DFT results

Ga2Se3 in R-3c, at 2 GPa / DFT-PBEsol / cell volume per atom: 21 Å³/atom; vs expt.: Ga2Se3 (Cc) at ambient pressure: volume 24.56 Å³/atom (diffraction)
Ba2ZrTiO6 in P4/mmm, +1.6% uniaxial strain along [001] / PET-OMAD-S (machine-learned potential) / cell volume per atom: 14 Å³/atom
Co7Cu3 in Amm2, -1% uniaxial strain along [010] / MEAM (force field) / cell volume per atom: 11 Å³/atom
Ga2PAs in P3m1 / GFN1-xTB (tight binding) / cell volume per atom: 23 Å³/atom
GeSi3O8 in R3m / revPBE / cell volume per atom: 19 Å³/atom
zinc-blende GaN / DFT-r2SCAN / cell volume per atom: 11 Å³/atom; vs expt.: GaN (P63mc): volume 11.52 Å³/atom (diffraction)
TiNiGe in No. 62, pressurized to 9 GPa / DFT-r2SCAN / cell volume per atom: 13 Å³/atom
In3AlN4 in No. 65 / PET-MAD-S 1.6 (machine-learned potential) / cell volume per atom: 12 Å³/atom